- GeSSe, two-dimensional (2D) nanosheet, -0.8% equibiaxial in-plane strain: RPBE+D3 strain energy 1.561 meV atom⁻¹, mean normal membrane stress (tension positive) -0.855 N/m
- VNbO4 (Cmmm), +1% biaxial strain in the (001) plane, other dimensions held: GGA-PBEsol average nearest-neighbor distance 1.992 Å, shortest Nb nearest-neighbour distance 2.003 Å, largest Nb–ligand distance in the first coordination shell 2.005 Å
- zinc blende HgSe (F-43m): DFT-LDA compression modulus 57 GPa; vs measured: bulk modulus 53.8 GPa
- O6Pb2ScTa (Amm2), biaxial ε∥ = +2%, (001) plane: GGA-PBE strain energy 8.318 meV atom⁻¹, mean in-plane stress (negative in compression) 4.540 GPa
- TaMoC2 (P4/mmm), -1% uniaxial strain along [110]: GGA-PBE average Poisson strain 0.180 %
- CNTiV (R3m): revPBE electronic density of states near the Fermi level (within about 0.2 eV) 0.441 states/eV per atom, average vF 4.103 10⁵ m/s
- Ag2BiCo (Fm-3m): DFT-LDA E_f 0.57 eV per atom
- SrTl (Pm-3m): PBE+D3 compression modulus 23 GPa
- In2PAs (P213): PET-OMAD-S (machine-learned potential) volume 24.4 Å^3/atom
- matlockite (ClFPb), at 2 GPa: r2SCAN meta-GGA unit cell dimension a 4.071 Å, c 7.143 Å, ρ 7.342 g/cc, average nearest-neighbor distance 2.698 Å, shortest Pb nearest-neighbour distance 2.517 Å, largest Pb–ligand distance in the first coordination shell 2.517 Å; vs measured: ClFPb (matlockite, P4/nmm) at ambient pressure: a = 4.106, c = 7.23 Å (299 K, X-ray diffraction), density 7.12 g/cm³ (measured specific gravity)
- perovskite CoF3K (Pm-3m), at the lattice parameters of KCrF3: GGA-PBEsol electronic density of states near the Fermi level (within about 0.2 eV) 0.982 states/eV per atom, spin polarization near EF -100 %, largest local spin magnetic moment μ_spin 2.698 μ_B; vs measured: unstrained CoF3K (Pm-3m): ordered moment 3.33 μB (powder, for Co, neutron diffraction)
- Hf2LaNaO6 (Pmm2): DFT-LDA (remark: doubtful: it includes the strain energy of another functional's geometry) E_f -3.54 eV per atom
- SnO, sheet, -0.5% biaxial strain in its plane: PET-OMAD-S (machine-learned potential) (remark: doubtful: it relaxed to a cell whose proportions differ from the given one's by over 8%; without LO-TO splitting) maximum zone-center phonon frequency (no LO-TO splitting) 564 cm-1
- Ge3Si2Sn (I-4m2), biaxial ε∥ = +2%, (001) plane: PET-OMat-S (machine-learned potential) volume 24.9 Å^3/atom
- B2O7SrTi2 (R32), +3% [11-20] uniaxial strain: r2SCAN+rVV10 magnetization M 0.17 μB per atom
- Al3AsSb2 (Imm2): WC computed direct gap Eg,dir 0.939 eV
- BiInO2S (I4mm): SevenNet-0 (machine-learned potential) (remark: without LO-TO splitting) maximum zone-center phonon frequency (no LO-TO splitting) 517 cm-1
- Al2C2Hf3Pb3 (P-4m2): GGA-PBE E_f 0.30 eV per atom
- ordered Hf0.5Ti0.5O2 (Pmc21), biaxial ε∥ = +0.75%, (100) plane: PET-OMAD-S (machine-learned potential) volume 18.5 Å^3/atom
- Si2TiV (Pmmm): RPBE electronic density of states near the Fermi level (within about 0.2 eV) 0.687 states/eV per atom
- 2H-CSi (P63mc), -0.5% [0001] uniaxial strain: DFT-LDA reciprocal of the direction-averaged inverse hole effective mass 0.799 mₑ, strain energy 0.450 meV atom⁻¹, uniaxial stress σ (positive in tension) -2.866 GPa; vs measured: unstrained CSi (α, P63mc): hole mass 1 m_e (weighted average)
- β-GaN: GGA-PBEsol volume 11.4 Å^3/atom; vs measured: GaN (P63mc): volume 11.52 Å³/atom (diffraction)
- NbP4 (P4/mmm): GGA-PBE ρ 4.297 g/cc, average nearest-neighbor distance 2.303 Å, unit cell dimension a 5.122 Å, c 3.193 Å, avg. NN distance at the P site (5 neighbors) 2.508 Å
- Sr2TiSnO6 (P4/mmm): CHGNet 0.3.0 (machine-learned potential) volume 13.1 Å^3/atom
- HfO6Sr2Ta (P4/mmm): GGA-PBE ρ 7.589 g/cc, average nearest-neighbor distance 2.212 Å, unit cell dimension a 4.097 Å, c 8.222 Å, avg. NN distance at the Ta site (6 neighbors) 2.042 Å
- HfMoSi2 (Pmm2): r2SCAN meta-GGA volume 16.0 Å^3/atom
- ZrNiSi2 (Pmn21): GGA-PBEsol volume 14.1 Å^3/atom
- GeSi3O8 (C2/m), +2% biaxial strain in the (010) plane: rigid-ion Morse (force field) volume 8.8 Å^3/atom
- SrPbTi2O6 (Pmm2): GGA-PBE (remark: doubtful) reciprocal of the direction-averaged inverse hole effective mass 1.458 mₑ
- B5AlN6 (R3): DFT-LDA (remark: doubtful: it includes the strain energy of another functional's geometry) E_f -1.48 eV per atom
- Co2CuAl (P3m1): PET-OMat-S (machine-learned potential) (remark: without LO-TO splitting) maximum zone-center phonon frequency (no LO-TO splitting) 322 cm-1
- AuAg2Cl3 (Cmcm): SevenNet-0 (machine-learned potential) (remark: doubtful: it relaxed to a cell whose proportions differ from the given one's by over 8%) E_f -0.36 eV per atom